{"compound": "cubic In₃GaP₄", "space_group": "P4̄3m", "system": "valence-band holes", "method": "HSE06 + spin-orbit coupling", "maximum PF/τ at 300 K with a Seebeck coefficient of at least 100 μV/K in magnitude [×10¹⁰ W/(m K² s)]": 14}
{"compound": "tetragonal CaPdF₄", "space_group": "I4/mcm", "system": "at 600 K", "method": "r2SCAN meta-GGA", "a-axis lattice thermal conductivity of a single 100 nm grain [W/mK]": 2.4, "lattice thermal conductivity along the b axis within a single 100 nm grain [W/mK]": 2.4, "c-axis lattice thermal conductivity of a single 100 nm grain [W/mK]": 3.0}
{"compound": "orthorhombic Ag₂BiO₃", "space_group": "Pnn2", "system": "mobile electrons", "method": "r²SCAN + spin-orbit coupling", "remark": "The undoped crystal's own electrons and holes change the coefficient by 10 μV/K or more up to 10¹⁹ per cm³ at 900 K, and the second set's often at heavier doping and lower temperature too. Those values, of which some even have their sign reversed, hang on the gap, and on giving electrons and holes the same relaxation time. r2SCAN usually makes a gap too narrow. HSE06 gives these bands a gap of 1.50 eV", "thermoelectric power (TEP) at 300 K with doping of 1e+18 per cubic centimetre [uV/K]": -657, "thermoelectric power (TEP) at 300 K with doping of 1e+19 per cubic centimetre [uV/K]": -459, "thermoelectric power (TEP) at 300 K with doping of 1e+20 per cubic centimetre [uV/K]": -263, "thermoelectric power (TEP) at 300 K with doping of 1e+21 per cubic centimetre [uV/K]": -81}
{"compound": "monoclinic CsAs₃O₈", "space_group": "C2/c", "system": "valence-band holes", "method": "HSE06 + spin-orbit coupling", "thermoelectric power (TEP) at 300 K with doping of 1e+18 per cubic centimetre [uV/K]": 633, "thermoelectric power (TEP) at 300 K with doping of 1e+19 per cubic centimetre [uV/K]": 436, "thermoelectric power (TEP) at 300 K with doping of 1e+20 per cubic centimetre [uV/K]": 242, "thermoelectric power (TEP) at 300 K with doping of 1e+21 per cubic centimetre [uV/K]": 73}
{"compound": "monoclinic BiGa₂O₂(AsO₄)", "space_group": "C2/c", "system": "valence-band holes", "method": "HSE06 + spin-orbit coupling", "thermoelectric power (TEP) at 600 K with doping of 1e+18 per cubic centimetre [uV/K]": 775, "thermoelectric power (TEP) at 600 K with doping of 1e+19 per cubic centimetre [uV/K]": 577, "thermoelectric power (TEP) at 600 K with doping of 1e+20 per cubic centimetre [uV/K]": 379, "thermoelectric power (TEP) at 600 K with doping of 1e+21 per cubic centimetre [uV/K]": 186}
{"compound": "triclinic LaCuFeO₄(O₂)", "space_group": "P1", "method": "r²SCAN+U and HSE06", "highest longitudinal piezoelectric constant e [C/m2]": 0.80, "effective d33 along the optimum direction [pC/N]": 12.0, "maximum shear piezoelectric response d_shear [pC/N]": 24.2, "hydrostatic charge coefficient dh (absolute value) [pC/N]": 7.2, "largest longitudinal open-circuit electric field per unit uniaxial stress [mV m/N]": 100, "square of the maximum thickness-mode electromechanical coupling factor [%]": 6.1}
{"compound": "rhombohedral Ir₂S₃", "space_group": "R3̄c", "system": "at 300 K", "method": "r2SCAN meta-GGA", "median mean free path of heat-carrying phonons [nm]": 140, "median group velocity vg of the heat carriers [km s⁻¹]": 2.7, "median relaxation time τ of the heat carriers [ps]": 50}
{"compound": "monoclinic MgCrF₄", "space_group": "C2/c", "system": "at 600 K", "method": "r²SCAN+U", "v_median of heat carriers along the axis of largest κ [km s⁻¹]": 2.2, "τ_median of heat carriers along the axis of largest κ [ps]": 1.5}
{"compound": "RbCO2N4", "space_group": "C2/c", "method": "r2SCAN meta-GGA", "average on-site harmonic force constant for rubidium [N/m]": 31, "average on-site harmonic force constant for carbon [N/m]": 740, "average on-site harmonic force constant for oxygen [N/m]": 368, "average on-site harmonic force constant for nitrogen [N/m]": 630}
{"compound": "rhombohedral MnHf₄(PO₄)₆", "space_group": "R3̄", "system": "at 300 K", "method": "r²SCAN+U", "a-axis lattice thermal conductivity of a single 100 nm grain [W/mK]": 1.3, "lattice thermal conductivity along the b axis within a single 100 nm grain [W/mK]": 1.3, "c-axis lattice thermal conductivity of a single 100 nm grain [W/mK]": 1.0}
{"compound": "BaSr3Bi2O", "space_group": "I4mm", "system": "electrons", "method": "HSE06 + spin-orbit coupling", "thermoelectric power (TEP) at 600 K with doping of 1e+18 per cubic centimetre [uV/K]": -413, "thermoelectric power (TEP) at 600 K with doping of 1e+19 per cubic centimetre [uV/K]": -224, "thermoelectric power (TEP) at 600 K with doping of 1e+20 per cubic centimetre [uV/K]": -86}
{"compound": "cubic AgAlCr₄Se₈", "space_group": "F4̄3m", "system": "at 300 K", "method": "r2SCAN meta-GGA", "third- to second-order force ratio F3/F2 in percent at classical thermal displacements": 17, "four-phonon scattering as a percentage of all scattering of heat-carrying phonons": 7, "Wigner coherence term as a percentage of total κL": 3}
{"compound": "MgGeP2", "space_group": "I-42d", "system": "electrons", "method": "PBEsol on HSE06 bands + spin-orbit coupling", "conductivity effective mass along a at 300 K [m₀]": 0.35, "conductivity effective mass m*σ along c (T = 300 K) [m₀]": 0.45}
{"compound": "orthorhombic SrMgH₄", "space_group": "Cmc2₁", "method": "r2SCAN meta-GGA", "largest ωLO among the polar modes [cm^-1]": 1444}
{"compound": "monoclinic LaAg(CO₃)₂", "space_group": "C2/c", "system": "valence-band holes", "method": "r²SCAN + spin-orbit coupling", "remark": "The holes are so heavy that they may hop rather than move in bands, which the calculation assumes", "thermoelectric power (TEP) at 900 K with doping of 1e+18 per cubic centimetre [uV/K]": 835, "thermoelectric power (TEP) at 900 K with doping of 1e+19 per cubic centimetre [uV/K]": 636, "thermoelectric power (TEP) at 900 K with doping of 1e+20 per cubic centimetre [uV/K]": 438, "thermoelectric power (TEP) at 900 K with doping of 1e+21 per cubic centimetre [uV/K]": 234}
{"compound": "B1 TlCl", "method": "r²SCAN and r²SCAN+rVV10", "clamped-ion dielectric permittivity ε(∞)": 4.20, "ε0 − ε∞": 12.0, "refractive index (RI)": 2.05, "optical anisotropy Δn": 0.000, "optical reflectivity at photon energies below Eg": 0.118, "electronic polarizability [Å³ per formula unit]": 7.93, "experimental value": "TlCl (Pm-3m): electronic permittivity = 4.76 (293 K); TlCl (cubic, Pm-3m): refractive index = 2.247 (at 589 nm)"}
{"compound": "orthorhombic La₂AgGaSe₅", "space_group": "Cmc2₁", "method": "r²SCAN+rVV10", "remark": "without LO-TO splitting", "ω_max(Γ) [cm^-1]": 275}
{"compound": "γ′-GaSe", "system": "valence-band holes", "method": "HSE06 + spin-orbit coupling", "thermoelectric power (TEP) at 600 K with doping of 1e+18 per cubic centimetre [uV/K]": 516, "thermoelectric power (TEP) at 600 K with doping of 1e+19 per cubic centimetre [uV/K]": 320, "thermoelectric power (TEP) at 600 K with doping of 1e+20 per cubic centimetre [uV/K]": 143, "thermoelectric power (TEP) at 600 K with doping of 1e+21 per cubic centimetre [uV/K]": 38}
{"compound": "rhombohedral TlSmTe₂", "space_group": "R3̄m", "method": "r²SCAN+rVV10", "nearest-neighbour bond length d(Sm–Te) [Å]": 3.14, "nearest-neighbour bond length d(Tl–Te) [Å]": 3.43}
{"compound": "orthorhombic KAgNpS₃", "space_group": "Cmcm", "method": "r2SCAN meta-GGA", "r.m.s. amplitude of vibration of neptunium parallel to the a axis at 298 K [Å]": 0.075, "root-mean-square displacement of neptunium atoms along b at 298 K [Å]": 0.111, "rms vibrational amplitude of neptunium in the c direction at 298 K [Å]": 0.078, "r.m.s. amplitude of vibration of sulfur parallel to the a axis at 298 K [Å]": 0.101, "root-mean-square displacement of sulfur atoms along b at 298 K [Å]": 0.116, "rms vibrational amplitude of sulfur in the c direction at 298 K [Å]": 0.102}
{"compound": "K₄Al₃Si₃O₁₂Cl sodalite", "system": "at 300 K", "method": "r2SCAN meta-GGA", "median mean free path of heat-carrying phonons [nm]": 23, "median group velocity vg of the heat carriers [km s⁻¹]": 3.2, "median relaxation time τ of the heat carriers [ps]": 8.7}
{"compound": "triclinic Sc₄Ti₃O₁₂", "space_group": "P1", "method": "r2SCAN meta-GGA", "remark": "without LO-TO splitting", "ω_max(Γ) [cm^-1]": 774}
{"compound": "hexagonal InMo₃Se₃", "space_group": "P6₃/m", "system": "mobile electrons", "method": "HSE06 + spin-orbit coupling", "thermoelectric power (TEP) at 600 K with doping of 1e+18 per cubic centimetre [uV/K]": 2, "thermoelectric power (TEP) at 600 K with doping of 1e+19 per cubic centimetre [uV/K]": 1, "thermoelectric power (TEP) at 600 K with doping of 1e+20 per cubic centimetre [uV/K]": -7, "thermoelectric power (TEP) at 600 K with doping of 1e+21 per cubic centimetre [uV/K]": -27}
{"compound": "sodalite-type Li₄Al₃Si₃O₁₂Cl", "method": "r2SCAN meta-GGA", "electron Fröhlich parameter αe": 2.26, "polaron binding energy E_pol (electron) [meV]": 177, "effective mass of the electron polaron [m₀]": 0.79, "hole polaron coupling constant (Froehlich alpha)": 11.4, "average ħω_LO [meV]": 76}